DFT results

trigonal Te (P3221) / SevenNet-0+D3(BJ) (machine-learned potential) (remark: doubtful: this method may have relaxed the cell to another structure than the given one) / mean atomic volume 31 Å^3/atom [experiment: volume 34.00 Å³/atom (diffraction)]
SnSi5C6 (No. 156) / r²SCAN+SOC / theoretical smallest valence-to-conduction band gap at the same k-point 2.948 eV